Computed values

Crystal  Space group  System  Method  Calculated smallest direct gap [eV]  lab value
zinc-blende CdTe  F-43m  +2% biaxial strain in the (111) plane, other dimensions held  LC-ωPBE  5.802  unstrained CdTe (F-43m): band gap 1.44 eV